1T-HfSe2, ε_biax = -0.5% in the (0001) plane | LDA | calculated electronic band gap: 0.0 eV [experiment: unstrained HfSe2 (P-3m1): band gap = 1.24 eV (300 K, transmittance and thermoreflectance)]
In2AlBAs4 (Cm) | PBEsol+D3(BJ) | calculated electronic band gap: 0.0 eV
YAl3B2N6 (Cm) | rev-vdW-DF2 | calculated electronic band gap: 1.0 eV
Na3VAs2Cl2 (Fmm2), at a pressure of 2 GPa | GW (G0W0@PBE) | calculated electronic band gap: 1.4 eV
In3AlP2As2 (Pmm2) | PBE+D3(BJ) | calculated electronic band gap: 0.6 eV
zincblende HgSe (F-43m) | PBE0 | calculated electronic band gap: 0.0 eV [experiment: band gap = 0.0 eV (zero-gap material)]
yavapaiite-type BaSnP2O8, +0.8% uniaxial deformation along [001] | HSE06@PBE | calculated electronic band gap: 5.9 eV [experiment: unstrained BaSnP2O8 (C2/m): optical gap = 3.65 eV (UV absorption edge, UV-Vis absorption)]
In4S3Se3 (P2/m), +3% (001) biaxial strain, out-of-plane dimension fixed | optB88-vdW | calculated electronic band gap: 0.2 eV
Ga4TeSeS2, sheet, +4% biaxial strain in its plane | PBE0@PBE | calculated electronic band gap: 2.6 eV
Y3Pd4 (R-3), at a pressure of 1 GPa | LDA | calculated electronic band gap: 0.0 eV
cubic RbCdF3 (Pm-3m) | HSEsol | calculated electronic band gap: 5.1 eV
delta3-MoN, ε = -3% along [1-100], all other strain components zero | GGA-PBEsol | calculated electronic band gap: 0.0 eV [experiment: unstrained MoN (hexagonal, ordered, P63mc): band gap = 0 eV (a metal, no gap)]